Computed values

When A15 AuNb3 (biaxially strained by +1.5% in the (111) plane) is calculated with PBEsol, the calculated band gap is 0.00 eV. Measurements on unstrained AuNb3 (Pm-3n) find a band gap of 0 eV (a metal, no gap).

When scheelite-type YVO4 in I41/a (-1.2% biaxial strain in the (100) plane) is calculated with RS-DDH, the calculated band gap is 4.78 eV. Experiment gives unstrained YVO4 (zircon, I41/amd) a band gap of 3.8 eV (single crystal, optical absorption and reflectance).

When titanium iridium copper silicide (Ti2Ir3CuSi4) in P-4m2 is calculated with HSE06, the calculated band gap is 0.00 eV.

We ran HSE06 on Cu2GeO4Pb in I222 and found that its calculated band gap is 2.03 eV.

We ran HISS on C5H4N2O3S2 in P-1 (at 4 GPa) and found that its calculated band gap is 3.19 eV.

We ran GW (G₀W₀@r²SCAN) on Cs2PbTe2 in Ibam (+2.4% biaxial strain in the (001) plane, other dimensions held) and found that its calculated band gap is 2.60 eV.

When ClRhTe in C2/m is calculated with r²SCAN+rVV10, the calculated band gap is 0.88 eV. Measurements on ClRhTe (C2/m) find a band gap of 0.7 eV (295 K, transmission EELS excitation onset).

When the Co-Ag-Ni compound CoAgNi6 in P2/m is calculated with HSE06 (remark: doubtful: the cell isn't fully relaxed), the calculated band gap is 0.00 eV.